Calculated properties

Formula & Symmetry & Case & Functional & Result & experiment \\
\hline
Y3Sc2InN6 & P-3m1 & neutral Sc-on-Y antisite (site 1 of 2), 36-atom cell, from the pure elements & r2SCAN & E_f -0.29 eV & - \\
Mo2SeTe3 & P2/m & - & WC & average electron effective mass 0.55 m_e & - \\
M-type YTaO4 & - & (110) surface, 9.5 Å thick layer & LDA & electron affinity (EA) 1.78 eV & - \\
Sc3O & R-3c & (10-10) surface, 6.4 Å thick layer & MACE-MPA-0 (machine-learned potential) & surface formation energy 1.32 J/m^2 & - \\
PrRh2Si2 & I4/mmm & (100) surface, 4.0 Å thick layer & PBEsol & mean nearest-neighbor separation 2.445 angstrom; slab thickness d between the centres of the outermost atoms 2.225 angstrom; minimum interatomic distance 2.321 angstrom & - \\
MnAuCuAl & F-43m & - & PBEsol & unit-cell edge length a 6.092 angstrom; crystal density 10.06 g/cm3; mean nearest-neighbor separation 2.638 angstrom; mean nearest-neighbour (NN) distance of gold for a coordination number of 8 2.638 angstrom & - \\
CuNiAl4Ru4 & P4/m & - & PET-OMat-S (machine-learned potential) & bulk modulus 184 GPa & - \\
MoTe2 & P-6m2 & atomically thin sheet, 1-layer slab & HSE06 & theoretical minimum direct band gap 1.480 eV; harmonic average of the effective mass of holes over crystal directions 0.560 m_e & MoTe2 (P63/mmc): smallest direct gap 1.06 eV (roughly, as the A exciton's energy, at an unstated temperature, by spectroscopic ellipsometry, on exfoliated multilayer flakes) \\